Calculated properties

## NbSnS$_{2}$Se$_{2}$ [P3m1, No. 156]
LDA results
electronic density of states near the Fermi level (within about 0.2 eV): 0.421 states/eV per atom

## LuSc3Mn4Si4 [Pm]
PBE results
maximum atom-resolved spin moment: 2.640 μ_B

## L10 NiFe [P4/mmm], -1% biaxial strain in the (001) plane
EAM (force field) results
remark: without LO-TO splitting
top zone-centre optical mode: 297 cm-1

## Cd2HgS2Te [P3m1]
PET-OMAD-S (machine-learned potential) results
modulus of rigidity (Hill average): 13.61 GPa
E$_{VRH}$: 37.51 GPa
c$_{11}$: 73.99 GPa
c$_{12}$: 40.25 GPa
c$_{13}$: 37.24 GPa
c$_{33}$: 82.98 GPa

## MoS3, sheet, +1.5% uniaxial strain along a shortest lattice vector
PBE results
lattice constant a: 4.497 Å
mean NN distance: 2.198 Å
shortest bond length from S to its first coordination sphere: 2.115 Å
maximum first-shell bond length around sulfur: 2.863 Å

## GaScO$_{3}$ [R32, No. 155]
MACE-MPA-0 (machine-learned potential) results
ΔH$_{f}$: -2.8 eV/atom

## ordered AuCl$_{0.5}$Br$_{0.5}$ [Amm2, No. 38]
PBEsol results
ΔH$_{f}$: 0.1 eV/atom

## CuGaW$_{2}$O$_{8}$ [C2/c, No. 15], (100)-plane biaxial strain: +1%
PET-MAD-S 1.6 (machine-learned potential) results
atomic volume: 11 A^3/atom

## PdNi3 [Cmmm]
PBE results
remark: doubtful: it includes the strain energy of another functional's geometry
ΔH$_{f}$: 0.1 eV/atom

## body-centered cubic Li
WC results
calculated E$_{gap}$: 0.0 eV
observed: band gap = 0 eV (bcc, a metal, no gap)

## Sc$_{2}$SeTe$_{2}$ [R$\bar{3}$m, No. 166]
PET-OMAD-S (machine-learned potential) results
remark: doubtful: it includes the strain energy of another functional's geometry
ΔH$_{f}$: -1.4 eV/atom

## YTaO$_{4}$ [P$\bar{4}$m2, No. 115]
SCAN results
remark: doubtful: it includes the strain energy of another functional's geometry
ΔH$_{f}$: -3.4 eV/atom
observed: YTaO4 (M' monoclinic, P2/c): formation enthalpy = -2067 kJ/mol, or -3.571 eV/atom (powder, 298 K, oxide melt solution calorimetry with literature oxide enthalpies)

## AgNiAsCl [R3m, No. 160]
PBEsol results
remark: doubtful: the average over energy may be far from the value at the Fermi level itself, and can even change the other way
electronic density of states near the Fermi level (within about 0.2 eV): 0.660 states/eV per atom

## Ca2TiSnO6 [P4/mmm], on the lattice of Pb2TiSnO6
PBEsol results
calculated E$_{gap}$: 1.7 eV

## PbGe [F$\bar{4}$3m, No. 216]
vdW-DF-cx results
calculated E$_{gap}$: 0.0 eV

## La$_{2}$Ag$_{4}$MgIn [P4/mmm, No. 123]
PET-MAD-S 1.6 (machine-learned potential) results
c$_{44}$: 4.91 GPa
ν$_{H}$: 0.454
polycrystalline longitudinal elastic wave velocity v$_{l}$: 3.026 km s⁻¹
speed of sound (shear waves, polycrystal): 0.877 km s⁻¹
Debye temperature derived from elastic moduli: 104.0 K

## LaY [P$\bar{6}$m2, No. 187], (0001)-plane biaxial strain: +3.6%
PET-OMAD-S (machine-learned potential) results
strain energy: 12.70 meV per atom
mean in-plane stress σ$_{∥}$ (positive = tensile): 1.750 GPa

## Ti2Cl3Br3 [Pm]
PBE+D3(BJ) results
atomic volume: 26 A^3/atom

## SiO2 [C2], +1.5% biaxial strain in the (001) plane
PBE results
maximum first-shell bond length around silicon: 1.656 Å
strain perpendicular to the (001) plane: -1.167 %

## YInN2 [R-3m], on the lattice of ScInN2
rev-vdW-DF2 results
calculated smallest valence-to-conduction band gap at the same k-point: 1.097 eV

## Sr$_{2}$Si [Pnma, No. 62]
PBEsol results
atomic volume: 32 A^3/atom
observed: volume = 33.35 Å³/atom (diffraction)

## MgZnMo2O8 [P2]
PBE results
atomic volume: 11 A^3/atom

## NbAg$_{3}$ [Pm$\bar{3}$m, No. 221]
PBE results
remark: without LO-TO splitting
top zone-centre optical mode: 137 cm-1

## Zr2CN [P4/mmm]
MS2 results
atomic volume: 12 A^3/atom